Relaxed structures from a DFT study of Er on Hf's site in HfO2 (P21/c)

They can include metastable forms and reference structures, such as a clean host or a free molecule. Learned potentials proposed many of the starting structures, and made any amorphous part.

A periodic cell (ErHf23O48, charge +1), relaxed in r2SCAN with forces of up to 0.47 eV/Å left:
72
Lattice="5.9776 -5.1817 -5.2301 5.9776 5.1817 -5.2301 3.3847 0 10.4407" pbc="T T T"
O 8.438 0.848 -7.051
Hf 10.169 -0.195 -6.78
Hf 7.302 2.379 -6.324
O 8.985 -1.7 -6.035
O 10.894 1.223 -5.341
O 6.147 3.834 -5.205
O 6.219 -1.264 -5.092
O 11.349 -1.261 -5.113
O 8.062 1.671 -4.457
Hf 9.864 -2.328 -4.18
Hf 9.778 2.77 -4.151
Hf 6.87 0.224 -3.703
Hf 12.016 0.23 -3.707
O 8.545 -0.988 -3.417
O 5.207 -3.803 -2.684
O 5.277 1.291 -2.721
O 10.433 1.318 -2.744
O 5.793 -1.336 -2.495
O 10.915 -1.315 -2.516
O 5.696 3.781 -2.485
O 7.713 -4.168 -1.914
O 7.645 0.895 -1.858
O 12.778 0.923 -1.836
Hf 9.333 -0.22 -1.547
Hf 14.455 -0.227 -1.528
Hf 4.311 -0.264 -1.446
Hf 6.456 -2.838 -1.112
Hf 6.457 2.37 -1.116
O 2.439 0.852 -0.941
O 3.086 -1.781 -0.824
O 8.133 -1.665 -0.777
O 8.113 3.521 -0.799
O 4.937 1.252 -0.124
O 9.982 1.267 -0.148
O 5.377 -1.265 0.111
O 10.459 -1.246 0.095
O 2.357 1.425 0.451
O 7.232 -3.489 0.772
O 7.205 1.713 0.789
O 12.253 1.783 0.813
Hf 8.894 -2.348 1.05
Hf 8.879 2.804 1.06
Er 0.819 0.129 1.501
Hf 6.013 0.216 1.523
Hf 11.109 0.244 1.499
O 2.651 -0.977 1.834
O 7.704 -0.882 1.822
O 12.819 -0.845 1.758
O 7.749 4.318 1.825
O 9.745 -3.829 2.489
O 4.447 1.361 2.454
O 9.525 1.371 2.487
O 4.974 -1.331 2.714
O 9.99 -1.274 2.696
O 10.08 3.886 2.684
O 6.73 0.905 3.412
Hf 3.335 -0.217 3.62
Hf 8.417 -0.161 3.692
Hf 5.586 -2.798 4.111
Hf 10.554 -2.634 4.102
Hf 5.548 2.4 4.13
O 7.236 3.486 4.415
O 7.255 -1.64 4.479
O 9.072 -3.828 5.067
O 9.1 1.236 5.114
O 3.985 1.257 5.064
O 4.465 -1.261 5.271
O 6.267 1.714 6.081
Hf 7.99 2.779 6.297
Hf 7.983 -2.35 6.35
Hf 5.063 0.14 6.597
O 6.796 -0.759 7.151
